First-principles data

Task: estimate the DFT (r2SCAN) result for Ga2Co3Mn3 (R3m).
Answer: mean atomic volume 12 Å^3/atom

Q: What does r2SCAN+rVV10 give for FeHg12Mg3Se16 (I-43m)?
A: The mean atomic volume is 28 Å^3/atom.

Q: What does DFT (r2SCAN) give for Ga5Ir6Mg (Cmmm)?
A: The mean atomic volume is 14 Å^3/atom.

Task: estimate the r2SCAN+rVV10 result for Ni4LiSb12 (Im-3).
Answer: mean atomic volume 23 Å^3/atom

Task: estimate the hybrid DFT (HSE06) result for ordered Ga0.75Al0.25N (Pm).
Answer: mean atomic volume 11 Å^3/atom

Task: estimate the r2SCAN+rVV10 result for In4HgAs4Se (R3m).
Answer: mean atomic volume 28 Å^3/atom

Task: estimate the DFT (r2SCAN) result for Nb12Ti18B36N (Amm2) (treated as non-magnetic).
Answer: mean atomic volume 10 Å^3/atom

When Ba4In6O13 (Iba2) is measured, the volume is 15.51 Å³/atom (diffraction).
Q: What does DFT (r2SCAN) give for Ba4In6O13 (Iba2)?
A: The mean atomic volume is 16 Å^3/atom.

Q: What does hybrid DFT (HSE06) give for Zn2VO4 (Imma)?
A: The mean atomic volume is 11 Å^3/atom.

Task: estimate the r2SCAN+rVV10 result for In15CuAg16Te24Se8 (P1).
Answer: mean atomic volume 31 Å^3/atom

Task: estimate the DFT (r2SCAN) result for AlCuNi6 (P4/mmm).
Answer: mean atomic volume 11 Å^3/atom

Q: What does DFT (r2SCAN) give for Sn11RhSr4O16 (P1)?
A: The mean atomic volume is 18 Å^3/atom.

Q: What does r2SCAN0 give for MnSn8Ge7F48 (Fmmm)?
A: The mean atomic volume is 18 Å^3/atom.

Task: estimate the DFT (r2SCAN) result for LaMn7O12 (Im-3).
Answer: mean atomic volume 10 Å^3/atom

Experiment gives Cu2CdSnSe4 (I-42m) a volume of 24.26 Å³/atom (diffraction).
Task: estimate the r2SCAN+rVV10 result for kesterite-type copper cadmium tin selenide.
Answer: mean atomic volume 24 Å^3/atom

Q: What does DFT (r2SCAN) give for Y2Sr2O5 (Cmcm)?
A: The mean atomic volume is 15 Å^3/atom.